Calculated properties

In4Ga4P3As5 (P3m1), neutral Ga_{i} defect, calculated in a cell of 48 atoms; r2SCAN meta-GGA; calculated energy gap between occupied and unoccupied states 0.000 eV
InAl3As3Sb (R3m); WC; calculated E_g (direct) 0.474 eV
Ti3Te (Pm-3n); HSE06 hybrid DFT; volume per atom 17 Å3/atom
BaMgCuAs2 (I-4m2); MACE-MPA-0 (machine-learned potential) (remark: without LO-TO splitting); ω_max(Γ) 255 cm-1
BaMn2C2 (I4/mmm), (100) slab, 8.9 Å thick film; DFT-LDA; D(E) averaged from about 0.2 eV below to about 0.2 eV above E_F 0.853 states/eV per atom; spin polarisation in the vicinity of the Fermi level -30.56 %; maximum local spin moment 1.499 μB
La6In2CO (Fm-3m), Si substituting for C, 1 in 4; PET-OMAD-S (machine-learned potential); energy of substitution 0.8 eV
neptunium antimonide (Fm-3m), (001) slab, 18.4 Å thick film; DFT (PBEsol); avg. NN distance r_NN 3.037 Å; slab thickness between the outermost nuclei 15.71 Å; shortest nearest-neighbor distance 2.986 Å
VSn3S4Se4 (P2/m), Te_{S} defect (next to 3 Sn), 1 of 8 replaced; PBEsol+DMFT; maximum dynamically screened moment of a d shell in the paramagnetic state 1.146 μB; largest instantaneous d-shell moment m_inst 2.037 μB
ilmenite-type zinc metasilicate, Co_{Zn} defect, 1 of 8 replaced; r²SCAN+rVV10; energy of substitution 1.1 eV
tetradymite-type Bi2Se2Te, C_{Se} defect, 1 of 14 replaced; rVV10 (remark: doubtful: the moment doesn't fit the electron count, so bands are partly filled on this k-mesh); net spin magnetization integrated over the cell 0.620 μB; maximum local spin moment 0.503 μB
LaAuZn2Ge (I4mm), (100) slab, 4.2 Å thick film; AM05; work function φ 3.5 eV
Mg3RuPd2InGe2 (Amm2); DFT (PBEsol); volume per atom 17 Å3/atom
Hf2Zr4Pt3AuNi2Al6 (Cm); SevenNet-l3i5 (machine-learned potential); formation energy per atom -0.9 eV atom⁻¹
NbNiGe (I4/mmm), Ga_{Ge} defect, 1 of 10 replaced; DFT (PBEsol); energy of substitution 0.5 eV
Ta4InSe4S4 (F-43m), (001) slab, 5.2 Å thick film; HSE06 hybrid DFT; calculated bandgap 0.0 eV
Hf2SSe3 (P3m1); DFT-LDA; calculated largest eigenvalue gap in the neighborhood of the Fermi level 0.336 eV; calculated energy gap between occupied and unoccupied states 0.336 eV; vs measured: Hf2SSe3 (alloy, P-3m1): band gap 1.35 eV (300 K, optical absorption edge)
Rb2NiBi2 (Cmcm); mBEEF; maximum local spin moment 0.091 μB
CsVSSe2 (P-1), (010) slab, 13.1 Å thick film; HSE06 hybrid DFT; net magnetization 0.3 Bohr magnetons per atom
Cs2PoCl2Br4 (I4/mmm), (101) slab, 6.3 Å thick film; r²SCAN+SOC; electron affinity (EA) 4.2 eV
FrAgF5 (C2/m), (100) slab, 8.9 Å thick film; HISS; work function φ 9.6 eV
FeCoNi6 (Fm-3m); MACE-MPA-0 (machine-learned potential); formation energy per atom 0.0 eV atom⁻¹
LiRhS2 (P-3m1), (10-10) slab, 12.4 Å thick film; r2SCAN meta-GGA; avg. NN distance r_NN 2.392 Å; slab thickness between the outermost nuclei 11.09 Å; shortest nearest-neighbor distance 2.262 Å
ZrTiN (Pmmn), (010) slab, 10.3 Å thick film; r²SCAN+SOC; work function φ 3.1 eV
RuWPt4Al8 (C2/m); r2SCAN meta-GGA; Ru–neighbour distance averaged over the 14 closest atoms 2.775 Å; W–neighbour distance averaged over the 14 closest atoms 2.810 Å